First-principles data

compound & space group & system & method & result & experimental value \\
\hline
Sc$_2$O$_5$Se & P2$_1$/c, no. 14 & - & r2SCAN+rVV10 & density 3.89 g cm⁻³; formation energy ΔE$_{cp}$ relative to the most competing phases -17 meV atom⁻¹; energy of cohesion 5.97 eV atom⁻¹ & - \\
Al$_2$CuO$_4$ & I$\bar{4}$, no. 82 & - & r2SCAN+U & formation energy from the elements -2.49 eV atom⁻¹ & Al2CuO4 (Fd-3m): formation enthalpy -1824 kJ/mol (powder, DSC of the reaction with CO) \\
Nb3Ni2Si3 & Cmcm & (130) surface, no spin & r2SCAN & work function 4.56 eV & - \\
Th$_4$In$_2$Fe$_2$GeAsO$_{10}$ & P4mm, no. 99 & - & r2SCAN & atomic volume 16.5 Å3/atom & - \\